{"formula": "strontium calcium antimonide SrCaSb", "sg": "I4/mmm, No. 139", "xc": "vdW-DF2", "atomic volume [A^3/atom]": 36}
{"formula": "NaBC", "sg": "P63/mmc, No. 194", "xc": "HSE06", "atomic volume [A^3/atom]": 9}
{"formula": "GaB4AsP3Sb", "sg": "P1", "xc": "PBEsol", "atomic volume [A^3/atom]": 15}
{"formula": "Ag2HgGeSe3Te", "sg": "Cm, No. 8", "case": "at 2 GPa", "xc": "r²SCAN", "atomic volume [A^3/atom]": 26}
{"formula": "Sc6Al2CN", "sg": "Fm-3m, No. 225", "case": "+1.2% uniaxial strain along [111]", "xc": "r2SCAN+rVV10", "atomic volume [A^3/atom]": 18}
{"formula": "ζ′-Au5Sn", "case": "at 20 GPa", "expt.": "Au5Sn (R32) at ambient pressure: volume 17.88 Å³/atom (diffraction)", "xc": "r²SCAN", "atomic volume [A^3/atom]": 16}
{"formula": "cesium silver scandium bromide Cs2AgScBr6", "sg": "Fm-3m, No. 225", "xc": "HSE06", "atomic volume [A^3/atom]": 34}
{"formula": "intermetallic HfZrCoNi", "sg": "Amm2, No. 38", "case": "-1% biaxial strain in the (001) plane", "xc": "r2SCAN+rVV10", "atomic volume [A^3/atom]": 16}
{"formula": "NbMo", "sg": "Cmmm", "xc": "PBEsol", "atomic volume [A^3/atom]": 16}
{"formula": "Sc2O2Se", "sg": "P-3m1, No. 164", "xc": "r²SCAN", "atomic volume [A^3/atom]": 14}
{"formula": "YTeF", "sg": "C2/m, No. 12", "xc": "r2SCAN+D3(BJ)-ATM", "atomic volume [A^3/atom]": 24}
{"formula": "NiTaO4", "sg": "I-4m2", "xc": "PBEsol", "atomic volume [A^3/atom]": 11}
{"formula": "InGeSb", "sg": "P3m1, No. 156", "xc": "PBEsol", "atomic volume [A^3/atom]": 25}
{"formula": "Ti6Al3C2N", "sg": "Cm, No. 8", "case": "-2.4% biaxial strain in the (010) plane", "xc": "MACE-MPA-0 (machine-learned potential)", "atomic volume [A^3/atom]": 13}
{"formula": "strontium lanthanum titanium oxide SrLa2TiO6", "sg": "C2/m, No. 12", "xc": "PBEsol", "atomic volume [A^3/atom]": 14}
{"formula": "intermetallic Nb2Co", "sg": "I4/mmm, No. 139", "xc": "PBEsol", "atomic volume [A^3/atom]": 15}
{"formula": "A15 iron", "case": "-1.2% biaxial strain in the (001) plane", "expt.": "unstrained Fe (Im-3m): volume 11.84 Å³/atom (diffraction)", "xc": "MEAM (force field)", "atomic volume [A^3/atom]": 12}
{"formula": "barium lead fluoride BaPbF4", "sg": "P4/mmm, No. 123", "xc": "MS1", "atomic volume [A^3/atom]": 19}
{"formula": "cesium copper selenide CsCuSe", "sg": "Cmcm, No. 63", "case": "-2.4% uniaxial strain along [100]", "xc": "PBEsol", "atomic volume [A^3/atom]": 35}
{"formula": "V6Nb", "sg": "R-3", "xc": "BEEF-vdW", "atomic volume [A^3/atom]": 14}
{"formula": "Lu2Ti2O7 (lutetium titanate)", "sg": "C2/m, No. 12", "xc": "HSE06", "atomic volume [A^3/atom]": 14}
{"formula": "BiSbOSe2", "sg": "Cmc21", "xc": "SevenNet-l3i5 (machine-learned potential)", "atomic volume [A^3/atom]": 24}
{"formula": "CdGaAlSeS2Te", "sg": "P1, No. 1", "xc": "rVV10", "atomic volume [A^3/atom]": 27}
{"formula": "PbLaZnNbO6", "sg": "R3, No. 146", "xc": "HSE06", "atomic volume [A^3/atom]": 13}